First-principles data

crystal & symmetry & system & method & remark & result & experiment \\
\hline
cristobalite-type AsBO$_{4}$ & - & - & MACE-MPA-0 (machine-learned potential) & without LO-TO splitting & top zone-centre optical mode 914 cm⁻¹ & - \\
YCl3 & - & sheet & r2SCAN & - & electron affinity (EA) 3.1 eV & - \\
trigonal S$_{3}$SeW$_{2}$ & P3m1 & +2.4% equibiaxial strain in (0001) & PBE+D3(BJ) & - & volume 19 A^3/atom & - \\
TiCl4 & P2/c & - & PET-OMAD-S+D3(BJ) (machine-learned potential) & - & volume 23 A^3/atom & TiCl4 (P21/c): volume = 29.62 Å³/atom (150 K, diffraction) \\
hexagonal S$_{2}$SeTi$_{3}$ & P$\bar{6}$m2 & -1% uniaxial strain parallel to [0001] & PBE & - & a-axis lattice constant 3.327 Å; cell parameter along the c axis 9.750 Å; density 5.094 g/cm³; mean nearest-neighbor separation 2.497 Å; shortest S–X distance (X in the first shell) 2.478 Å; distance from S to its farthest first-shell neighbor 2.490 Å & - \\
Al$_3$GaInP$_5$ & Imm2 & - & PET-MAD-S 1.6 (machine-learned potential) & - & volume 21 A^3/atom & - \\
Mn3Co3Pt2 & P4mm & -2% biaxial strain in the (001) plane & rVV10 & not the ground state & magnetic moment 1.8 μB per atom & - \\
C14 HfFe2 & P63/mmc & +0.75% uniaxial strain along [0001] & PBE & - & magnetic moment 1.0 μB per atom & unstrained HfFe2 (Fd-3m): net moment = 1.12 μB/atom (at 4.2 K) \\
beta-HgS & F-43m & - & HSE06 & - & calculated band gap 0.4 eV & HgS (F-43m): optical gap = 0.54 eV (film, absorption edge from transmission and reflection) \\
rhombohedral magnesium ruthenium oxide (MgRuO$_{3}$) & R$\bar{3}$ & - & MACE-MPA-0 (machine-learned potential) & doubtful: it relaxed to a cell whose proportions differ from the given one's by over 8% & wavenumber of the lowest-lying optical phonon at the Brillouin zone centre (negative if imaginary) 120.5 cm⁻¹ & - \\
trigonal Cd$_{6}$SeTe$_{5}$ & P3m1 & - & MACE-MPA-0 (machine-learned potential) & - & volume 36 A^3/atom & - \\
CuZr & Pm-3m & +3% biaxial strain in the (111) plane, other dimensions held & SevenNet-0 (machine-learned potential) & - & strain energy per atom 24.59 meV atom⁻¹; mean in-plane stress σ$_{∥}$ (positive = tensile) 7.168 GPa & - \\